BaSrPd4As4 (C2/m), Sb substituting for As (site 1 of 2), 1 in 12 by PBE -> a 11.41 Å, b 4.517 Å, c-axis lattice parameter 9.036 Å, average nearest-neighbor distance at the 5-coordinate dopant site 2.765 Å, change in cell volume per atom 1.578 %
ZrOS (zirconium oxide sulfide) (P2$_{1}$3, no. 198), substitutional Cl impurity at the S site, 1 in 8 by PBE -> a 5.750 Å, average nearest-neighbor distance at the 11-coordinate dopant site 2.949 Å, change in cell volume per atom 0.254 %
Al4Se3S (P3m1) by r2SCAN+D3(BJ) -> a 3.697 Å, c-axis lattice parameter 16.30 Å
Al$_{3}$Ga$_{2}$P$_{4}$As (Cm, no. 8), substitutional Zn impurity at the Al site (site 2 of 3), 1 in 9 by PBEsol -> a 6.737 Å, b 3.892 Å, c-axis lattice parameter 15.96 Å, average nearest-neighbor distance at the 4-coordinate dopant site 2.352 Å, change in cell volume per atom -0.404 %
Al$_{4}$CuRu (I422, no. 97), substitutional Co impurity at the Ru site, 1 in 4 by PBEsol -> a 5.924 Å, c-axis lattice parameter 5.048 Å, average nearest-neighbor distance at the 10-coordinate dopant site 2.482 Å, change in cell volume per atom -1.921 %
TaAs (tantalum monoarsenide) (I4$_{1}$md, no. 109), substitutional Ge impurity at the As site, 1 in 18 by PBE -> a 3.467 Å, c-axis lattice parameter 11.74 Å, average nearest-neighbor distance at the 6-coordinate dopant site 2.636 Å, change in cell volume per atom -0.018 %
W5Ge4Si6 (P1), Zn substituting for Ge (site 4 of 4), 1 in 8 by PBEsol -> a 3.237 Å, b 6.493 Å, c-axis lattice parameter 10.29 Å, average nearest-neighbor distance at the 10-coordinate dopant site 2.651 Å, change in cell volume per atom -0.119 %
CaCu5-type lanthanum pentanickel by PBEsol -> a 4.917 Å, c-axis lattice parameter 3.919 Å [expt.: a = 5.008, c = 3.983 Å (diffraction)]
LiCa4GaAs4 (Cm) by PBE -> a 16.03 Å, b 4.237 Å, c-axis lattice parameter 7.226 Å, ρ 3.631 g/cc, average distance from each atom to its closest neighbor 2.684 Å, cell angle beta (conventional cell) 90.30 degrees
Ga$_{8}$PAs$_{7}$ (Pm, no. 6), substitutional Sn impurity at the Ga site (site 5 of 8), 6.25% Sn by PBE -> a 7.062 Å, b 4.095 Å, c-axis lattice parameter 13.46 Å, average nearest-neighbor distance at the 4-coordinate dopant site 2.630 Å, change in cell volume per atom 2.680 %
InAlSc$_{4}$N$_{6}$ (C2/m, no. 12), substitutional Zr impurity at the Sc site (site 1 of 2), 1 in 8 by PBE -> a 16.38 Å, b 3.185 Å, c-axis lattice parameter 5.525 Å, average nearest-neighbor distance at the 6-coordinate dopant site 2.229 Å, change in cell volume per atom 0.577 %
ZrO$_{2}$ (zirconium(IV) oxide) (Ccce, no. 68), substitutional N impurity at the O site, under -3.6% of biaxial strain in the (110) plane, 25% N by PBE -> a 4.939 Å, b 5.330 Å, c-axis lattice parameter 5.090 Å, average nearest-neighbor distance at the 10-coordinate dopant site 2.437 Å, change in cell volume per atom 2.562 %
C$_{2}$Si$_{3}$ (Cm, no. 8), substitutional B impurity at the Si site (site 2 of 6), 8.33% B by PBEsol -> a 16.79 Å, b 3.092 Å, c-axis lattice parameter 4.581 Å, average distance from the impurity site to its closest neighbour 1.634 Å, change in cell volume per atom -3.943 %
Al$_{2}$NP (P3m1, no. 156) by r²SCAN -> a 3.466 Å, c-axis lattice parameter 5.762 Å, ρ 2.741 g/cc, average distance from each atom to its closest neighbor 2.023 Å, shortest nearest-neighbor distance 1.894 Å
CaSrO$_{2}$ (R-3m, no. 166), substitutional P impurity at the O site, 1 in 14 by r²SCAN -> a 3.601 Å, c-axis lattice parameter 17.49 Å, average nearest-neighbor distance at the 6-coordinate dopant site 2.760 Å, change in cell volume per atom 5.332 %
Mg$_{2}$AsCl (P3m1, no. 156), substitutional S impurity at the As site, under -1.2% of biaxial strain in the (0001) plane (on the ordered crystal's own axes), 1 in 9 by PBEsol -> a 3.984 Å, c-axis lattice parameter 6.564 Å, average nearest-neighbor distance at the 6-coordinate dopant site 2.645 Å, change in cell volume per atom 0.472 %
Ga$_{2}$InSe$_{3}$ (P3m1, no. 156) by PBE+D3(BJ) -> a 3.857 Å, c-axis lattice parameter 24.16 Å
BaCaW2O8 (C2, no. 5) by PBE -> a 7.833 Å, b 12.22 Å, c-axis lattice parameter 5.539 Å
SnGeSTe (R3m, no. 160), substitutional Se impurity at the Te site, 1 in 7 by r²SCAN -> a 4.107 Å, c-axis lattice parameter 21.88 Å, average nearest-neighbor distance at the 3-coordinate dopant site 2.624 Å, change in cell volume per atom -0.947 %
AlInO$_{3}$ (R3c, no. 161), substitutional Si impurity at the Al site, 1 in 8 by PBEsol -> a 5.160 Å, c-axis lattice parameter 13.24 Å, average nearest-neighbor distance at the 6-coordinate dopant site 1.833 Å, change in cell volume per atom -0.359 %
WSSe (P-6m2, no. 187), substitutional Br impurity at the Se site (site 2 of 2), 1 in 16 by PBE+D3(BJ) -> a 3.209 Å, c-axis lattice parameter 24.91 Å, average nearest-neighbor distance at the 3-coordinate dopant site 2.602 Å, change in cell volume per atom -0.388 %
NbMoCN (P3m1), Sb substituting for Nb, 1 in 9 by PBE -> a 2.940 Å, c-axis lattice parameter 5.836 Å, average nearest-neighbor distance at the 6-coordinate dopant site 2.444 Å, change in cell volume per atom 1.490 %
W$_{2}$MoN$_{3}$ (R32, no. 155) by r²SCAN -> a 4.950 Å, c-axis lattice parameter 8.607 Å
Ni4GeSi3 (R3) by r²SCAN -> a 6.361 Å, c-axis lattice parameter 7.903 Å